Calculated properties

Lu₃Rh₉Sn₃Si₂ (space group P6̄2m, #189) by r2SCAN meta-GGA → formation energy from the elements -0.94 eV atom⁻¹
IrGe (space group P6₃/mmc, #194) by r2SCAN meta-GGA → formation energy from the elements -0.28 eV atom⁻¹; vs observed: IrGe (Pnma): formation enthalpy -66.21 kJ/mol, or -0.3431 eV/atom (direct synthesis calorimetry)
C₆H₆AsBrO₃ (space group P2₁/c, #14) by r²SCAN+rVV10 → formation energy from the elements -0.36 eV atom⁻¹
Ti₃CTe₃ (space group P2₁/m, #11) by r2SCAN meta-GGA → formation energy from the elements -0.81 eV atom⁻¹
Ca5Cu2In (space group I4/mcm) by r2SCAN meta-GGA → formation energy from the elements -0.24 eV atom⁻¹
Y₂Ag₃Si (space group Fmmm, #69) by r2SCAN meta-GGA → formation energy from the elements -0.39 eV atom⁻¹
TaNi₂Pt₆ (space group C2/m, #12) by r2SCAN meta-GGA → formation energy from the elements -0.37 eV atom⁻¹
Co₃Ga₂ (space group P4/mmm, #123) by r2SCAN meta-GGA → formation energy from the elements -0.13 eV atom⁻¹
Mn₆NiRh (space group P4/mmm, #123) by r2SCAN meta-GGA → formation energy from the elements -0.22 eV atom⁻¹
K₄AuOBr (space group Cmcm, #63) by r²SCAN+rVV10 → formation energy from the elements -1.14 eV atom⁻¹
K₂PdF₄ (space group C2/m, #12) by r2SCAN meta-GGA → formation energy from the elements -2.39 eV atom⁻¹
Mg₃Ag₄ (space group R3̄, #148) by r2SCAN meta-GGA → formation energy from the elements -0.17 eV atom⁻¹
RbPuI6 (space group C2/m) by r²SCAN+rVV10 → formation energy from the elements -1.04 eV atom⁻¹
ScPd₁₄In (space group P4/mmm, #123) by r2SCAN meta-GGA → formation energy from the elements -0.35 eV atom⁻¹
Na₄Mn₃CrS₈ (space group C2/m, #12) by r2SCAN meta-GGA → formation energy from the elements -1.16 eV atom⁻¹
inverse perovskite Nd₃PbN by r²SCAN+rVV10 → formation energy from the elements -1.08 eV atom⁻¹
KAg₂AsSe₃S (space group Cm, #8) by r²SCAN+rVV10 → formation energy from the elements -0.41 eV atom⁻¹
CaY4Pt5 (space group P4/mmm) by r2SCAN meta-GGA → formation energy from the elements -1.23 eV atom⁻¹
CsLaSnBr₆ (space group P312, #149) by r²SCAN+rVV10 → formation energy from the elements -1.71 eV atom⁻¹
CaPd₂Al₉ (space group I4₁/amd, #141) by r2SCAN meta-GGA → formation energy from the elements -0.42 eV atom⁻¹
Sr3SnCl8 (space group I4/mmm) by r²SCAN+rVV10 → formation energy from the elements -2.48 eV atom⁻¹
C₂₄H₃₂Cl₂N₈O₂Pt (space group P1̄, #2) by r²SCAN+rVV10 → formation energy from the elements -0.09 eV atom⁻¹
Cs₂HfI₂Br₄ (space group I4/mmm, #139) by r²SCAN+rVV10 → formation energy from the elements -1.76 eV atom⁻¹
ordered Ba₀.₃₇₅Sr₀.₃₇₅Ca₀.₂₅ (space group Pmmm, #47) by r2SCAN meta-GGA → formation energy from the elements 0.02 eV atom⁻¹